Within r²SCAN+U, MnRuO3 (R-3, rhombohedral) is found to have a maximum local magnetic moment of 3.93 μB, a magnetic polarization J of 0.64 T, an abs((N_↑ − N_↓)/(N_↑ + N_↓)) at EF of 100 % and a FM stabilisation energy against the most favourable competing order of 40.2 meV per magnetic atom. K2NaGdF6 (Fm-3m, cubic) was studied in r2SCAN meta-GGA, where its maximum local magnetic moment equals 6.82 μB, its magnetic polarization J equals 0.48 T and its FM stabilisation energy against the most favourable competing order equals 0.0 meV per magnetic atom. Within r²SCAN+U, ZnNi2O4 (I4_1/a, tetragonal) is found to have a maximum local magnetic moment of 1.00 μB, a magnetic polarization J of 0.34 T and a FM stabilisation energy against the most favourable competing order of 7.8 meV per magnetic atom. Within r²SCAN+rVV10, GdRh3Te6 (R-3, rhombohedral) is found to have a maximum local magnetic moment of 7.02 μB. Within DFT (PBE), KFeF4 (Cmc2_1, orthorhombic) is found to have a maximum local magnetic moment of 3.79 μB, a magnetic polarization J of 0.00 T and a FM stabilisation energy against the most favourable competing order of -146 meV per magnetic atom. In experiments on LiMnO2 (Pmmn), the ordered moment is 3.69 μB (for Mn, 11 K, neutron powder diffraction). Within r2SCAN meta-GGA, LiMnO2 (C2, monoclinic) is found to have a maximum local magnetic moment of 3.54 μB, a magnetic polarization J of 1.32 T, an abs((N_↑ − N_↓)/(N_↑ + N_↓)) at EF of 100 % and a FM stabilisation energy against the most favourable competing order of 7 meV per magnetic atom. UAsN (P4/nmm, tetragonal) was studied in r²SCAN+rVV10, where its maximum local magnetic moment equals 1.44 μB, its magnetic polarization J equals 0.44 T and its abs((N_↑ − N_↓)/(N_↑ + N_↓)) at EF equals 72 %. Co2CrSi Heusler alloy was studied in DFT (PBE), where its maximum local magnetic moment equals 1.94 μB, its magnetic polarization J equals 1.04 T, its abs((N_↑ − N_↓)/(N_↑ + N_↓)) at EF equals 100 % and its FM stabilisation energy against the most favourable competing order equals 98 meV per magnetic atom. Within r2SCAN meta-GGA, Cu2Mn2GeS5 (C2) is found to have a maximum local magnetic moment of 4.03 μB, a magnetic polarization J of 0.00 T and a FM stabilisation energy against the most favourable competing order of -101.7 meV per magnetic atom. Within r2SCAN meta-GGA, CaFe2PtO6 (C2/c, monoclinic) is found to have a maximum local magnetic moment of 3.46 μB, a magnetic polarization J of 0.00 T and a FM stabilisation energy against the most favourable competing order of -307 meV per magnetic atom. Within r2SCAN meta-GGA, Sr2RhO4 (Cmce) is found to have a maximum local magnetic moment of 0.52 μB, a magnetic polarization J of 0.12 T, an abs((N_↑ − N_↓)/(N_↑ + N_↓)) at EF of 100 % and a FM stabilisation energy against the most favourable competing order of 1 meV per magnetic atom. Within r²SCAN+U, FeO(SO4) (C2/c) is found to have a maximum local magnetic moment of 3.30 μB, a magnetic polarization J of 0.00 T and a FM stabilisation energy against the most favourable competing order of -16 meV per magnetic atom. BaCuFeF7 (Imma, orthorhombic) was studied in DFT (PBE), where its maximum local magnetic moment equals 3.74 μB, its magnetic polarization J equals 0.28 T, its abs((N_↑ − N_↓)/(N_↑ + N_↓)) at EF equals 100 % and its FM stabilisation energy against the most favourable competing order equals 46 meV per magnetic atom. Within r2SCAN meta-GGA, Cu4NiO5 (Imm2, orthorhombic) is found to have a maximum local magnetic moment of 1.56 μB, a magnetic polarization J of 0.00 T and a FM stabilisation energy against the most favourable competing order of -112 meV per magnetic atom. Cs2Pt2CrS4 (Cmcm, orthorhombic) was studied in DFT (PBE), where its maximum local magnetic moment equals 3.09 μB, its magnetic polarization J equals 0.00 T and its FM stabilisation energy against the most favourable competing order equals -92 meV per magnetic atom. Within r2SCAN meta-GGA, Tl2CuF4 (Cmce, orthorhombic) (remark: the magnetic order is undecided) is found to have a maximum local magnetic moment of 0.76 μB, a magnetic polarization J of 0.10 T and a FM stabilisation energy against the most favourable competing order of 0.0 meV per magnetic atom. Experiment gives FeVO3 (phase not stated) a saturation moment per atom of 0.03 μB (4.2 K, at 11 kG, weak net moment, vibrating coil magnetometer). FeVO3 (P6_3/mmc, hexagonal) was studied in r2SCAN meta-GGA, where its maximum local magnetic moment equals 3.85 μB, its magnetic polarization J equals 0.73 T, its abs((N_↑ − N_↓)/(N_↑ + N_↓)) at EF equals 78 % and its FM stabilisation energy against the most favourable competing order equals -147 meV per magnetic atom. Experiment gives Mn0.5Cr0.5O2 (alloy, orthorhombically distorted rutile, CaCl2 type, Pnnm) a saturation moment per atom of 0.107 μB. Within HSE06 hybrid DFT, MnCrO4 (P2_1/c, monoclinic) is found to have a maximum local magnetic moment of 2.62 μB, a magnetic polarization J of 1.06 T and a FM stabilisation energy against the most favourable competing order of 4 meV per magnetic atom. Sr9FeO10 (C2/m, monoclinic) was studied in r²SCAN+U, where its maximum local magnetic moment equals 3.10 μB, its magnetic polarization J equals 0.00 T and its FM stabilisation energy against the most favourable competing order equals -16 meV per magnetic atom. Within r²SCAN+U, CrV4O5 (C2/m) is found to have a maximum local magnetic moment of 2.56 μB, a magnetic polarization J of 0.00 T, an abs((N_↑ − N_↓)/(N_↑ + N_↓)) at EF of 0.0 % and a FM stabilisation energy against the most favourable competing order of -333 meV per magnetic atom. Within DFT (PBE), EuNi2Sb2 (I4/mmm, tetragonal) is found to have a maximum local magnetic moment of 6.79 μB, a magnetic polarization J of 0.00 T, an abs((N_↑ − N_↓)/(N_↑ + N_↓)) at EF of 0.0 % and a FM stabilisation energy against the most favourable competing order of -6 meV per magnetic atom. Within r²SCAN+U, Cs3Fe5O10 (P1, triclinic) is found to have a maximum local magnetic moment of 3.63 μB, a magnetic polarization J of 0.00 T and a FM stabilisation energy against the most favourable competing order of -152 meV per magnetic atom. Within r2SCAN meta-GGA, BaAg3(PO4)2 (C2/m, monoclinic) is found to have a maximum local magnetic moment of 0.41 μB, a magnetic polarization J of 0.00 T and a FM stabilisation energy against the most favourable competing order of -30 meV per magnetic atom. perovskite GdMnO3 was studied in r²SCAN+U, where its maximum local magnetic moment equals 6.85 μB, its magnetic polarization J equals 0.60 T and its FM stabilisation energy against the most favourable competing order equals -11 meV per magnetic atom. NaEuZnO3 (P6_3mc, hexagonal) was studied in r2SCAN meta-GGA (remark: the magnetic order is undecided), where its maximum local magnetic moment equals 5.94 μB, its magnetic polarization J equals 0.85 T and its FM stabilisation energy against the most favourable competing order equals 0.0 meV per magnetic atom. C15 NpRu2 was studied in DFT (PBE), where its maximum local magnetic moment equals 3.21 μB, its magnetic polarization J equals 0.59 T, its abs((N_↑ − N_↓)/(N_↑ + N_↓)) at EF equals 36 % and its FM stabilisation energy against the most favourable competing order equals 35 meV per magnetic atom. Experimentally, KFeO2 (Pbca) has an ordered moment of 3.91 μB (for Fe). KFeO2 (P6_322, hexagonal) was studied in r²SCAN+U, where its maximum local magnetic moment equals 3.63 μB, its magnetic polarization J equals 0.00 T and its FM stabilisation energy against the most favourable competing order equals -358 meV per magnetic atom. Within r²SCAN+U, CdFeOCl3 (Cmcm) is found to have a maximum local magnetic moment of 3.63 μB, a magnetic polarization J of 0.00 T and a FM stabilisation energy against the most favourable competing order of -174 meV per magnetic atom. Within DFT (PBE), ScCrC2 (Pmmn, orthorhombic) is found to have a maximum local magnetic moment of 0.63 μB, a magnetic polarization J of 0.18 T, an abs((N_↑ − N_↓)/(N_↑ + N_↓)) at EF of 11 % and a FM stabilisation energy against the most favourable competing order of 4 meV per magnetic atom. GdAuGe (P-6m2, hexagonal) was studied in r2SCAN meta-GGA, where its maximum local magnetic moment equals 7.09 μB, its magnetic polarization J equals 0.00 T, its abs((N_↑ − N_↓)/(N_↑ + N_↓)) at EF equals 0.0 % and its FM stabilisation energy against the most favourable competing order equals -10 meV per magnetic atom. Within r2SCAN meta-GGA, ZrFe6Sn6 (P6/mmm, hexagonal) is found to have a maximum local magnetic moment of 2.71 μB, a magnetic polarization J of 0.00 T, an abs((N_↑ − N_↓)/(N_↑ + N_↓)) at EF of 0.0 % and a FM stabilisation energy against the most favourable competing order of -8 meV per magnetic atom. Within r²SCAN+U, Fe3(PO4)2 (Pbca, orthorhombic) is found to have a maximum local magnetic moment of 3.48 μB, a magnetic polarization J of 0.00 T and a FM stabilisation energy against the most favourable competing order of -4 meV per magnetic atom.